First-principles data

Crystal	Space group	Case	Theory	Remark	Result	observed
amorphous InGaZnO₄ surface with an OH density of 6.9 nm⁻²	-	reaction O-[C3H9Si]* + Hf(NMe2)4 → O-Hf(NMe2)3* + [C3H9Si]NMe2 (Hf(NMe2)4 = tetrakis(dimethylamido)hafnium) at a full inhibitor layer of (dimethylamino)trimethylsilane (bound by SiMe3(NMe2) + H* → SiC3H9* + C2H7N; 3.4 per nm²), less one molecule per cell,, in-plane cell area 1.16 nm²	r2SCAN+rVV10	one patch of a glass that a learned potential made; the slab has a lower form	reacting Si-N distance at the transition state 1.89 Å; reacting Hf-O distance at the transition state 2.28 Å; reacting Si-O distance at the transition state 2.01 Å; reacting Hf-N distance at the transition state 2.37 Å	-
F* on Mo(321)	-	-	rev-vdW-DF2	this method missed its lab check	adsorption energy (negative if bound) -5.81 eV; formation energy (against HF(g) and H2(g)) -1.92 eV	-
gas-phase reaction SnCl3(acac) → SnCl3 + acac	-	acac: acetylacetonato	a collision-limit estimate on ωB97M-V//PBE0-D3(BJ)	not checked against measurements	log10 of an upper bound on the high-pressure rate constant in s⁻¹ (200 °C) -13.0; log10 of an upper bound on the high-pressure rate constant in s⁻¹ (300 °C) -7.2; log10 of an upper bound on the high-pressure rate constant in s⁻¹ (400 °C) -3.1	-
pristine monoclinic HfO₂(1̄11)	-	surface O atom (bonded to 2 Hf, and to C of the adsorbate; 0.1 Å above the adsorbate-free surface's top heavy atom) beside reacted hexafluorobutadiene (split into C4F5 (on Hf and O) and F (on Hf)), surface coverage 0.76 nm⁻²	r2SCAN on r2SCAN+rVV10 geometries	other products may be lower	Bader charge of O (ground state) -1.29 e; Bader charge of O (with the core hole, counting its charge) -0.75 e	-
amorphous Si3N4 with 4.3 NH2 and 4.3 NH per nm²	-	reaction N-H* + MoCl5 → N-MoCl4* + HCl at a full inhibitor layer of 2,2,6,6-tetramethyl-3,5-heptanedione (enol) (bound by Hthd + NH2* → C11H19O2* + NH3; 1.7 per nm²), 1.16 nm² cell	HSE06-D3(BJ)//r2SCAN+rVV10	not checked against measurements; its edge-sharing tetrahedra may be unusually reactive; one patch of a glass that a learned potential made; the by-product is still bonded; the slab has a lower form	reaction energy (from the separated reactants to an intermediate that still holds the by-product) 0.79 eV	-
amorphous silicon oxycarbide with 9% C and no H (modelled as Si42C10O64)	-	reaction Si-O + H2 → Si-H + H-O of one molecule with one Si-O bond, at one 1.67 Å bond picked for a low transition state, with the attacked Si bonded to 4 O, and the leaving O to 2 Si at an angle of 158° to the bond	r2SCAN+rVV10	not checked against measurements; the glass is a bond-switching model	energy of the molecule beside the bond before it reacts (relative to the free gas and the empty glass) -0.10 eV	-
InF3(01-12)	-	ligand transfer F* + SiHCl(CH3)2 → Cl* + SiHF(CH3)2, which hands Cl to a top In atom (originally bonded to 6 F), 1.17 nm² cell	ωB97M-V//r2SCAN+rVV10	r2SCAN+rVV10 missed its lab check on barriers	activation barrier (from the adsorbed state) 0.21 eV; transition-state energy (relative to the separated reactants) -0.25 eV; reverse barrier (from the adsorbed products) 0.95 eV; overall barrier (largest rise from any state to a later one, desorption included) 0.49 eV	-
sinoite (disilicon dinitride oxide)	-	point defect Taᵢ	DD-RSH-CAM	a lower state may be missing; spin-orbit coupling matters here, and is left out; less sure for a partly filled d or f shell; the host's gap may be too wide; this method missed its lab check	transition level above valence band (+3/+2) 2.85 eV; transition level below conduction band (+3/+2) 5.26 eV; transition level above valence band (+2/+1) 4.67 eV; transition level below conduction band (+2/+1) 3.44 eV; transition level above valence band (+1/0) 5.09 eV; transition level below conduction band (+1/0) 3.02 eV	-
amorphous Ti₃₈B₂₅N₃₇ with one added W atom	-	largest interstitial voids as initial sites, relaxed, arithmetic mean over sites	PBEsol on r2SCAN geometries	the same calculation in r2SCAN missed its lab check; a learned potential made the glass; the glass settled further at some sites; single hops understate the barrier to diffusion	barrier of the easiest single hop 2.51 eV; solution energy at the easiest hop's saddle (against bulk W) 2.82 eV	-
β-Ga₂O₃(010), hydroxylated, terminal OH 5.8 nm⁻², bridging OH 5.8 nm⁻²	-	reaction O-H* + InMe2(dmp) → O-InMe(dmp)* + CH4 (first ligand exchange; dmp = 3-dimethylaminopropyl), in-plane supercell area 1.37 nm²	r2SCAN+rVV10	-	H-C distance at the transition state (a bond that the reaction forms) 1.55 Å; In-O distance at the transition state (a bond that the reaction forms) 3.33 Å; O-H distance at the transition state (a bond that the reaction breaks) 1.13 Å; In-C distance at the transition state (a bond that the reaction breaks) 2.46 Å; lower bound on the transition state's imaginary frequency 494 cm-1	-
reaction B2* → 2 B* on Si-terminated C54-TiSi2(111)	-	-	harmonic transition-state theory on optB88-vdW//rev-vdW-DF2	the same calculation in rev-vdW-DF2 missed its lab check on barriers; the surface itself rearranges; the saddle has no imaginary mode on a rigid slab; the barrier may be too low, as DFT didn't follow the whole path	log10 of the backward rate constant in s⁻¹ (300 °C, per site at unit coverages) 1.7	-
ZrCuSiP	No. 129	-	r²SCAN	-	lattice constant a 3.577 Å; lattice constant c 9.512 Å	a = 3.567, c = 9.446 Å